Calculated properties

With rev-vdW-DF2, we obtain for Sr2PbSnO6 in P21/c (remark: doubtful: it includes the strain energy of another functional's geometry) a formation energy of -2.21 eV atom⁻¹. With DFT-PBEsol, we obtain for tetragonal As3O4I in P4/mmm, tetragonal an average volume per atom of 14.5 A^3/atom. Calculations on CsTlCu2Cl4 in I222 with DFT-PBEsol yield a hole eff. mass (directional harmonic avg.) of 2.077 mₑ, a G_VRH of 2.85 GPa, a VRH Young's modulus of 7.81 GPa, a Poisson's ratio νH in the Hill approximation of 0.369, a polycrystalline longitudinal sound velocity of 1.798 km s⁻¹ and a shear sound speed (polycrystalline) of 0.819 km s⁻¹. With PET-MAD-S 1.6 (machine-learned potential), we obtain for L12 TaCo3 in Pm-3m, cubic (+2.4% isotropic strain within the (111) plane) an average volume per atom of 12.1 A^3/atom. When unstrained TaCo3 (Pm-3m) is measured, the volume is 12.36 Å³/atom (diffraction). Calculations on tetragonal KBa2PO in P4/mmm, tetragonal with DFT-PBEsol yield a formation energy of -1.41 eV atom⁻¹. With DFT-HSE06, we obtain for tetragonal LaHf2Ga2 in I4/mmm, tetragonal a density of states within about 0.2 eV of the Fermi energy of 0.797 states/eV per atom. With HLE16, we obtain for tetragonal PbTa2O6 in P4/mmm, tetragonal (uniaxially strained by +2.25% along [001], zero transverse strain) an average high-frequency dielectric constant of 5.942, a mean long-wavelength refractive index of 2.438 and a refractive index difference ne − no of -0.043. Calculations on Na2BaSiTe4 in I-42m (on the lattice of Na2BaSiSe4) with DFT-PBEsol (remark: doubtful) yield an average high-frequency dielectric constant of 7.720 and a mean long-wavelength refractive index of 2.779. With GFN1-xTB (tight binding), we obtain for SiC in Cmmm (+0.8% biaxial strain in the (001) plane) an energy relative to the unstrained structure of 1.438 meV atom⁻¹ and a half-trace of the in-plane stress tensor (compression negative) of 1.871 GPa. Calculations on tetragonal Pt8NiPd in P4/m, tetragonal with DFT-r2SCAN (remark: doubtful: the run may have ended in a false, metastable or unconverged electronic or spin state) yield a density of states within about 0.2 eV of the Fermi energy of 1.366 states/eV per atom, a spin polarisation of the electronic states near the Fermi level of -22.11 % and a largest on-site spin moment of 1.060 μ_B. Calculations on Ta2WMo in P4/mmm with HSE12s yield an average volume per atom of 16.6 A^3/atom. Calculations on Ti2WNbC4 in P4mm with DFT-r2SCAN yield a formation energy of -0.69 eV atom⁻¹. Calculations on trigonal Ag2TlGaO4 in P-3m1, trigonal with DFT-HSE06 (remark: doubtful) yield a calculated min. direct gap of 1.456 eV. Calculations on CoGaSn in F-43m with SevenNet-l3i5 (machine-learned potential) yield a polycrystalline longitudinal sound velocity of 4.088 km s⁻¹, a shear sound speed (polycrystalline) of 1.750 km s⁻¹ and a θD from elastic constants of 226.2 K. With DFT-r2SCAN, we obtain for tetragonal In2GaAlAs4 in P-4m2, tetragonal a calculated min. direct gap of 0.733 eV. With DFT-PBEsol, we obtain for rhombohedral ordered Ga0.625Al0.375P in R3m, rhombohedral an electron effective mass of 0.39 mₑ.